According to PBEsol, ordered Hg₀.₅Zn₀.₅Te (space group R3m) has a unit-cell edge length a of 4.447 Å, a unit cell dimension c of 21.85 Å, a ρ of 6.938 g/cm3, a mean distance to the closest neighbouring atom of 2.680 Å and a min. internuclear distance of 2.627 Å. At the r2SCAN level, In₂Ga₂As₃Sb (space group Pm) shows a unit-cell edge length a of 6.940 Å, a unit cell dimension b of 4.216 Å and a unit cell dimension c of 7.402 Å. At the PBEsol level, ZrCoNiSi2 (space group I-4m2) shows a unit-cell edge length a of 3.710 Å and a unit cell dimension c of 9.666 Å. At the PBEsol level, In3PAsSb (space group Imm2) shows a unit-cell edge length a of 4.350 Å, a unit cell dimension b of 4.350 Å and a unit cell dimension c of 18.59 Å. According to r2SCAN, BaPt₅ (space group P6/mmm) has a unit-cell edge length a of 5.583 Å and a unit cell dimension c of 4.314 Å. In experiments on BaPt5 (P6/mmm), a = 5.505, c = 4.342 Å (CaCu5 type, quenched high-temperature phase). According to PBEsol, P substituting for Ge (site 3 of 5) in Sn3Si3CGe5 (space group P3m1) (1 in 15) has a unit-cell edge length a of 3.985 Å, a unit cell dimension c of 19.71 Å, an average bond length at the dopant site (4 nearest neighbors) of 2.431 Å and a lattice volume change on a per-atom basis of -0.420 %. According to r2SCAN, Mg at the Ag position (4-fold site) in silver orthovanadate (Ag₃VO₄) (space group P1̄) (1 out of 12) has a unit-cell edge length a of 4.823 Å, a unit cell dimension b of 5.794 Å, a unit cell dimension c of 9.511 Å, an average bond length at the dopant site (4 nearest neighbors) of 2.014 Å and a lattice volume change on a per-atom basis of -0.476 %. According to PBEsol, O at the N position (site 2 of 2) in delta3-molybdenum mononitride (1 out of 16) has a unit-cell edge length a of 5.680 Å, a unit cell dimension c of 5.646 Å, an average bond length at the dopant site (6 nearest neighbors) of 2.222 Å and a lattice volume change on a per-atom basis of 0.165 %. According to LDA, Ag at the Zn position in zincblende zinc(II) sulfide (12.5% Ag substitution) has a unit-cell edge length a of 5.315 Å, an average bond length at the dopant site (4 nearest neighbors) of 2.388 Å and a lattice volume change on a per-atom basis of 1.748 %. At the r2SCAN level, RbLaS₂ (space group R3̄m) shows a unit-cell edge length a of 4.317 Å and a unit cell dimension c of 22.97 Å. In experiments on it, a = 4.292, c = 22.89 Å (Guinier powder diffraction). At the PBE level, ordered In₀.₂Ga₀.₈As (space group R3m) shows a unit-cell edge length a of 4.127 Å, a unit cell dimension c of 50.64 Å, a ρ of 5.125 g/cm3, a mean distance to the closest neighbouring atom of 2.502 Å and a min. internuclear distance of 2.480 Å. According to r2SCAN, Cd at the In position (next to 4 P) in In₂B₂AsP₃ (space group Pm) (25% Cd substitution) has a unit-cell edge length a of 6.338 Å, a unit cell dimension b of 3.643 Å, a unit cell dimension c of 6.748 Å, an average bond length at the dopant site (4 nearest neighbors) of 2.479 Å and a lattice volume change on a per-atom basis of -2.069 %. At the PBE+D3(BJ) level, In at the Pb position in TiPb₂S₆ (space group P3̄m1) (1 out of 8) shows a unit-cell edge length a of 3.693 Å, a unit cell dimension c of 16.43 Å, an average bond length at the dopant site (6 nearest neighbors) of 2.611 Å and a lattice volume change on a per-atom basis of -2.353 %. According to PBEsol, Nb at the Ti position (site 3 of 3) in Be₄HfTi₃Si₄ (space group P2/m) (1 out of 6) has a unit-cell edge length a of 6.349 Å, a unit cell dimension b of 3.666 Å, a unit cell dimension c of 6.612 Å, an average bond length at the dopant site (12 nearest neighbors) of 2.673 Å and a lattice volume change on a per-atom basis of 0.356 %. According to r2SCAN, Ga₂AlP₂As (space group P3m1) has a unit-cell edge length a of 3.909 Å and a unit cell dimension c of 9.569 Å. According to PBEsol, ordered NiGe₀.₂₅Si₀.₇₅ (space group Pm) has a unit-cell edge length a of 5.175 Å, a unit cell dimension b of 3.362 Å, a unit cell dimension c of 5.579 Å, a ρ of 6.700 g/cm3, a mean distance to the closest neighbouring atom of 2.278 Å and a conventional unit cell angle β of 90.07 deg. At the r2SCAN level, Ba₂SrTi₃O₉ (space group Pm) shows a unit-cell edge length a of 5.664 Å, a unit cell dimension b of 3.955 Å and a unit cell dimension c of 8.923 Å. According to r2SCAN, Sb at the Sn position in Th₂Sn₃Bi₃ (space group R3̄m) (1 out of 12) has a unit-cell edge length a of 6.873 Å, a unit cell dimension c of 16.85 Å, an average bond length at the dopant site (12 nearest neighbors) of 3.442 Å and a lattice volume change on a per-atom basis of 0.198 %. According to PBE+D3(BJ), WNbS2Se2 (space group P3m1) has a unit-cell edge length a of 3.285 Å and a unit cell dimension c of 12.34 Å. According to PBEsol, O at the N position (next to 3 Hf and 3 Nb) in HfTaNb₂N₄ (space group P3m1) (1 out of 16) has a unit-cell edge length a of 2.982 Å, a unit cell dimension c of 11.06 Å, an average bond length at the dopant site (6 nearest neighbors) of 2.240 Å and a lattice volume change on a per-atom basis of 0.167 %. At the r2SCAN level, TaMoN₂ (space group Pmm2) shows a unit-cell edge length a of 2.867 Å, a unit cell dimension b of 2.908 Å and a unit cell dimension c of 5.029 Å. At the r2SCAN level, B at the N position (next to 6 Ti) in TiZrCN (space group R3m) (12.5% B substitution) shows a unit-cell edge length a of 3.191 Å, a unit cell dimension c of 31.02 Å, an average bond length at the dopant site (6 nearest neighbors) of 2.219 Å and a lattice volume change on a per-atom basis of 1.062 %. According to PBE, Cu at the Zn position (4-fold site) in EuZn₂Ge₂ (space group P4/nmm) (12.5% Cu substitution) has a unit-cell edge length a of 4.325 Å, a unit cell dimension c of 10.57 Å, an average bond length at the dopant site (4 nearest neighbors) of 2.543 Å and a lattice volume change on a per-atom basis of -1.323 %. At the PBEsol level, Mg at the In position in InAlPAs (space group R3m) (at a (0001) biaxial strain of -1.5% (ordered structure's axes), site fraction 1/7) shows a unit-cell edge length a of 4.014 Å, a unit cell dimension c of 20.34 Å, an average bond length at the dopant site (4 nearest neighbors) of 2.515 Å and a lattice volume change on a per-atom basis of 0.436 %. At the PBE level, CrFeN₂ (space group P3m1) shows a unit-cell edge length a of 3.022 Å and a unit cell dimension c of 5.085 Å. According to PBEsol, As at the O position (next to 1 Nb and 2 W) in Nb₂WMoO₈ (space group Pmmm) (6.25% As substitution) has a unit-cell edge length a of 2.871 Å, a unit cell dimension b of 6.839 Å, a unit cell dimension c of 7.301 Å, an average bond length at the dopant site (3 nearest neighbors) of 2.298 Å and a lattice volume change on a per-atom basis of 5.731 %. At the r2SCAN level, Si at the P position in B₃N₂P (space group P3m1) (1 out of 4) shows a unit-cell edge length a of 2.759 Å, a unit cell dimension c of 7.026 Å, an average bond length at the dopant site (4 nearest neighbors) of 1.899 Å and a lattice volume change on a per-atom basis of -0.283 %. According to PBE, ZrWN₂ (space group P6̄) has a unit-cell edge length a of 5.290 Å and a unit cell dimension c of 5.879 Å. At the PBE level, Bi at the Cd position in ordered Cd₀.₅Zn₀.₅Te (space group P3m1) (1 out of 9) shows a unit-cell edge length a of 4.531 Å, a unit cell dimension c of 7.536 Å, an average bond length at the dopant site (4 nearest neighbors) of 3.051 Å and a lattice volume change on a per-atom basis of 2.032 %. According to PBE, Cd₂Zn₅STe₆ (space group R3m) has a unit-cell edge length a of 4.383 Å and a unit cell dimension c of 75.57 Å. According to r2SCAN, Mg₂GeHfO₆ (space group R3) has a unit-cell edge length a of 5.136 Å and a unit cell dimension c of 13.81 Å. At the PBEsol level, MnRh (space group Pm3̄m) shows a unit-cell edge length a of 2.988 Å, a ρ of 9.828 g/cm3, a mean distance to the closest neighbouring atom of 2.587 Å and a min. internuclear distance of 2.587 Å. In the lab, MnRh (Pm-3m) shows a = 3.051 Å (CsCl type (B2), X-ray diffraction).